Compound  Space group  System  Theory  Remark  Result  measured
SnGeO2  P4/nmm  In substituting for Sn, 1 in 8  r²SCAN+rVV10  -  unit-cell parameter a 3.669 Å; lattice parameter c 9.079 Å; mean dopant-site bond length (CN = 4) 2.229 Å; change in cell volume per atom -0.700 %  -
CdPb3S2Se2  R3m  -  r2SCAN meta-GGA  -  unit-cell parameter a 4.204 Å; lattice parameter c 41.27 Å  -
AlCo2Si  Fm-3m  Ga-on-Si substitution (Ga_{Si}), 1 in 8  r2SCAN meta-GGA  -  unit-cell parameter a 5.583 Å; mean dopant-site bond length (CN = 8) 2.465 Å; change in cell volume per atom 0.764 %  -
AlB2-type tantalum diboride  -  -  r2SCAN meta-GGA  -  unit-cell parameter a 3.087 Å; lattice parameter c 3.312 Å  a = 3.098, c = 3.241 Å (AlB2 type)
AsSr  P-6m2  Pb-on-As substitution (Pb_{As}), 4.17% Pb  r2SCAN meta-GGA  -  unit-cell parameter a 4.873 Å; lattice parameter c 6.119 Å; mean dopant–nearest-neighbour distance 2.943 Å; change in cell volume per atom 1.140 %  -
D019 InTi3  -  Mn-on-Ti substitution (Mn_{Ti}), 1 in 18  r2SCAN meta-GGA  doubtful: the cells may be in different spin or electronic states, so their differences needn't come from the stated change  unit-cell parameter a 5.912 Å; lattice parameter c 4.774 Å; mean dopant-site bond length (CN = 12) 2.941 Å; change in cell volume per atom 1.058 %  -
ZrNb3C3  R3m  Hf substituting for Zr, 1 in 4  r2SCAN meta-GGA  -  unit-cell parameter a 3.179 Å; lattice parameter c 31.15 Å; mean dopant-site bond length (CN = 3) 2.242 Å; change in cell volume per atom -0.232 %  -
BGa4InP6  P3m1  Ge-on-P substitution (Ge_{P}) (site 5 of 6), 1 in 24  r2SCAN meta-GGA  -  unit-cell parameter a 3.808 Å; lattice parameter c 18.92 Å; mean dopant-site bond length (CN = 4) 2.397 Å; change in cell volume per atom 0.492 %  -
Y2Se3  C2/m  -  r2SCAN meta-GGA  -  unit-cell parameter a 7.103 Å; cell length b 12.29 Å; lattice parameter c 7.036 Å  -
AsIn7P6  Imm2  -  r2SCAN meta-GGA  -  unit-cell parameter a 4.198 Å; cell length b 29.38 Å; lattice parameter c 5.933 Å  -
CsSe3Sn  P-1  -  r2SCAN meta-GGA  -  unit-cell parameter a 7.160 Å; cell length b 7.692 Å; lattice parameter c 8.084 Å; ρ_calc 4.460 g cm⁻³; mean NN distance 2.752 Å; average distance d_avg from Sn to the 5 nearest atoms 2.643 Å  density 4.762 g/cm³ (triclinic, single crystal, X-ray density)
Hf6In5Sb  Cmmm  -  r2SCAN meta-GGA  -  unit-cell parameter a 4.410 Å; cell length b 13.32 Å; lattice parameter c 8.766 Å  -
Al5RuTi  P4/mmm  Hf-on-Ti substitution (Hf_{Ti}), 1 in 4  r2SCAN meta-GGA  -  unit-cell parameter a 4.129 Å; lattice parameter c 6.653 Å; mean dopant-site bond length (CN = 12) 2.892 Å; change in cell volume per atom 1.155 %  -
Al2Ga3N8Sc3  C2/m  O-on-N substitution (O_{N}) (site 2 of 5), 1 in 24  r2SCAN meta-GGA  -  unit-cell parameter a 9.570 Å; cell length b 4.407 Å; lattice parameter c 8.438 Å; mean dopant-site bond length (CN = 6) 2.227 Å; change in cell volume per atom 0.105 %  -
Pd3Te8  R-3  -  r2SCAN meta-GGA  -  unit-cell parameter a 9.499 Å; lattice parameter c 10.81 Å  -
Cd7S8Zn  Amm2  N-on-S substitution (N_{S}) (site 1 of 6), 1 in 16  r2SCAN meta-GGA  -  unit-cell parameter a 4.042 Å; cell length b 8.139 Å; lattice parameter c 23.21 Å; mean dopant-site bond length (CN = 4) 2.177 Å; change in cell volume per atom -2.903 %  -
ClHOSr  P63mc  I-on-Cl substitution (I_{Cl}), 1 in 8  r2SCAN meta-GGA  -  unit-cell parameter a 4.167 Å; lattice parameter c 10.20 Å; mean dopant-site bond length (CN = 13) 3.294 Å; change in cell volume per atom 3.329 %  -
brannerite-type zinc metavanadate  C2/m  -  r2SCAN meta-GGA  -  unit-cell parameter a 9.261 Å; cell length b 3.495 Å; ρ_calc 4.431 g cm⁻³; mean NN distance 1.746 Å; β (conventional cell) 112.0 °; average distance d_avg from V to the 4 nearest atoms 1.761 Å  a = 9.265, b = 3.524, c = 6.589 Å (monoclinic ambient phase, 300 K, powder XRD, on the paper's own axes); ZnV2O6 (C2): density 4350 kg/m³
Al2Au2Y  I4/mmm  -  r2SCAN meta-GGA  -  unit-cell parameter a 4.120 Å; lattice parameter c 11.57 Å  -
PdTa  P4/nmm  Gd-on-Ta substitution (Gd_{Ta}), 1 in 16  DFT (PBEsol)  -  unit-cell parameter a 3.291 Å; lattice parameter c 6.042 Å; mean dopant-site bond length (CN = 14) 3.028 Å; change in cell volume per atom 1.505 %  -
Y2Ni4AlGe3  P-4m2  -  r2SCAN meta-GGA  -  unit-cell parameter a 4.002 Å; lattice parameter c 9.831 Å; ρ_calc 6.932 g cm⁻³; mean NN distance 2.496 Å; average distance d_avg from Al to the 4 nearest atoms 2.394 Å  -
Li8N2Te  I41md  Se-on-Te substitution (Se_{Te}), 1 in 4  r2SCAN meta-GGA  -  unit-cell parameter a 7.132 Å; lattice parameter c 10.12 Å; mean dopant-site bond length (CN = 12) 2.916 Å; change in cell volume per atom -1.661 %  -
In7Sc3  P-1  Zr-on-Sc substitution (Zr_{Sc}) (next to 10 In and 2 Sc), 1 in 9  r2SCAN meta-GGA  -  unit-cell parameter a 4.398 Å; cell length b 6.312 Å; lattice parameter c 8.547 Å; mean dopant-site bond length (CN = 12) 3.174 Å; change in cell volume per atom -0.304 %  -
AsGa4InP4  Cm  -  r2SCAN meta-GGA  -  unit-cell parameter a 13.06 Å; cell length b 3.942 Å; lattice parameter c 9.683 Å  -